We ran DFT-PBE on CoTaNbO6 (Cm) and found that its theoretical band gap is 0.5 eV.

We ran SCAN on Al<sub>2</sub>PAs (Pmn2<sub>1</sub>) and found that its theoretical band gap is 1.7 eV.

We ran vdW-DF-C09 on a (110) film of MnNi2Si (about 8 Å thick, with Fe for the outermost Mn) and found that its theoretical band gap is 0.0 eV.

As measured, MoSSe (Janus 1H monolayer, P3m1) has an optical gap of 1.75 eV (monolayer, 77 K, photoluminescence). We ran DFT-PBE on a sheet of 3R-MoSSe (R3m) (1 layer) and found that its theoretical band gap is 1.7 eV.

When the (11-20) face of MgHgZnS<sub>3</sub> (P3m1) (film thickness 4.0 Å) is calculated with HSE06@PBE, the theoretical band gap is 3.8 eV.

We ran HSE06@PBE on the (10-10) face of SiSn (P6<sub>3</sub>mc) (hydrogen-terminated film, 3.7 Å thick) and found that its theoretical band gap is 2.1 eV.

In the lab, bulk RbCl (rocksalt, Fm-3m) shows a band gap of 8.2 eV (80 K, direct, Γ15(3/2)-Γ1 interband threshold, optical absorption). We ran PBE+D3(BJ) on the (001) surface of rock-salt RbCl (Fm-3m) (16.3 Å film) and found that its theoretical band gap is 4.8 eV.

We ran DFT (LDA) on a free-standing 2D crystal of ZrSnSTe<sub>3</sub> and found that its theoretical band gap is 0.0 eV.

Experiment gives bulk Te (hexagonal, P3121) a band gap of 0.33 eV. We ran HSE06+D3(BJ) on the (0001) face of trigonal tellurium (P3<sub>1</sub>21) (film thickness 6.0 Å) and found that its theoretical band gap is 0.7 eV.

As measured, bulk TaAl (phase not stated) has a band gap of 0 eV (metallic, no gap). We ran DFT-PBE on the (11-20) face of TaAl (P-6m2) (film thickness 8.8 Å) and found that its theoretical band gap is 0.0 eV.

When a free-standing 2D crystal of BiSbS<sub>2</sub>I<sub>2</sub> (Pmc2<sub>1</sub>) (layer count 1) is calculated with PBE+D3(BJ), the theoretical band gap is 1.7 eV.

Measurements on Si0.5Ge0.5 (alloy, amorphous) find an optical gap of 1.45 eV (film, hydrogenated a-Si,Ge:H, about 50 at.% Ge, glow discharge, Tauc plot). When the (110) face of SiGe (C2/c) (hydrogen-terminated film, 9.9 Å thick) is calculated with DFT-PBE, the theoretical band gap is 1.4 eV.